TiS2 (P-3m1) | PBE+D3(BJ) | bulk elastic modulus 46 GPa; vs experiment: bulk modulus = 45.9 GPa
Pb2SSe (R-3m), at 2 GPa | GW (G0W0 from PBE) | calculated electronic band gap 0.7 eV; vs experiment: PbS0.5Se0.5 (alloy, Fm-3m) at ambient pressure: band gap = 0.33 eV (300 K)
Ge3Pt8Si (Pmm2) | PBEsol | heat of formation -0.3 eV per atom
O9Pb3Ti2Zr (Pmm2) | PBEsol | volume per atom 13 Å³/atom